Calculated properties

With r²SCAN+rVV10, we obtain for rhombohedral magnesium zirconate [R3c] a mean atomic volume of 11.4 Å³/atom.
With HSEsol, we obtain for tetragonal Cd₇Hg₁₆Mg₈PbS₃₂ [I4̄2m] a mean atomic volume of 24.4 Å³/atom.
With r²SCAN+rVV10, we obtain for stannite CZTS a mean atomic volume of 19.6 Å³/atom. In experiments on Cu2ZnSnS4 (I-4), the volume is 20.02 Å³/atom (293 K, diffraction).
Calculations on orthorhombic TiCd₂O₄ [Pbam] with r²SCAN yield a mean atomic volume of 11.9 Å³/atom.
Calculations on tetragonal lanthanum nitride [I4mm] with r²SCAN yield a mean atomic volume of 18.8 Å³/atom. In experiments on LaN (Fm-3m), the volume is 18.50 Å³/atom (diffraction).
With r²SCAN, we obtain for tetragonal CoCr₉B₆ [I4/m] a mean atomic volume of 9.1 Å³/atom.
Calculations on trigonal Ti₄MnS₈ [P3̄m1] with r²SCAN+rVV10 yield a mean atomic volume of 18.3 Å³/atom.
With HSE06+D3, we obtain for rhombohedral Ga₂MgSe₂S₂ [R3̄m] a mean atomic volume of 21.7 Å³/atom.
With HSE06, we obtain for Cu2HgSiSe4 [Pmn21] a mean atomic volume of 22.8 Å³/atom.
With r²SCAN, we obtain for cubic Al₄Fe [Im3̄m] a mean atomic volume of 17.4 Å³/atom.
Calculations on monoclinic lithium magnesium germanate [Pc] with r²SCAN yield a mean atomic volume of 10.9 Å³/atom.
Calculations on cubic double perovskite strontium aluminum tantalate with r²SCAN+rVV10 yield a mean atomic volume of 11.7 Å³/atom.
Calculations on monoclinic Mn₄Li₂₃NaCl₃₂ [C2/m] with r²SCAN+U yield a mean atomic volume of 18.4 Å³/atom.
Calculations on inverse perovskite PbBa₃O with r²SCAN+rVV10 yield a mean atomic volume of 32.4 Å³/atom. When PbBa3O (Pm-3m) is measured, the volume is 32.54 Å³/atom (diffraction).
Calculations on rhombohedral Ba₃As₂O₆ [R3̄m] (nonmagnetic calculation) with r²SCAN yield a mean atomic volume of 18.2 Å³/atom.
With r²SCAN, we obtain for orthorhombic CaTlI₃ [Cmcm] a mean atomic volume of 40.4 Å³/atom.
With r²SCANh, we obtain for monoclinic Hf₈SiC₃N₁₆ [C2/m] (nonmagnetic calculation) a mean atomic volume of 12.6 Å³/atom.
With r²SCAN+rVV10, we obtain for rhombohedral InPd₃Sr₂ [R3̄m] a mean atomic volume of 21.5 Å³/atom.
With r²SCAN, we obtain for hexagonal SnNi₅Pr [P6₃/mmc] a mean atomic volume of 14.6 Å³/atom.
Calculations on orthorhombic GaCaP [Pnma] with r²SCAN+rVV10 yield a mean atomic volume of 21.5 Å³/atom.
With r²SCAN, we obtain for 1T-zirconium ditelluride [P3̄m1] a mean atomic volume of 32.5 Å³/atom.
With r²SCAN, we obtain for cubic CdAg₂Sc [Fm3̄m] a mean atomic volume of 18.9 Å³/atom.
With r²SCAN, we obtain for G-phase Ni₁₆Hf₆Si₇ a mean atomic volume of 12.5 Å³/atom.
With r²SCAN, we obtain for orthorhombic Zn₂CdO₃ [Cmc2₁] a mean atomic volume of 13.1 Å³/atom.
Calculations on Ba7Sb3O2 [I4/mmm] with r²SCAN+rVV10 yield a mean atomic volume of 34.1 Å³/atom.
With r²SCAN+rVV10, we obtain for tetragonal strontium magnesium tungstate a mean atomic volume of 12.2 Å³/atom.
With r²SCAN, we obtain for orthorhombic Sn₃MgSr₃ [Pmmn] a mean atomic volume of 32.9 Å³/atom.
Calculations on tetragonal Al₈Si [I4/mmm] with r²SCAN yield a mean atomic volume of 15.6 Å³/atom.
Calculations on hexagonal ZnHf₃₆Si₁₇C₁₈ [P6̄m2] with r²SCAN yield a mean atomic volume of 15.5 Å³/atom.
Calculations on ZrGe [Cmcm] (no spin) with r²SCAN yield a mean atomic volume of 18.8 Å³/atom.
With r²SCAN, we obtain for ErCuAs2 [P4/nmm] a mean atomic volume of 18.2 Å³/atom. In experiments on it, the volume is 18.30 Å³/atom (293 K, diffraction).
With r²SCAN+rVV10, we obtain for Ag2CuAsS4 [I-4] a mean atomic volume of 20.6 Å³/atom.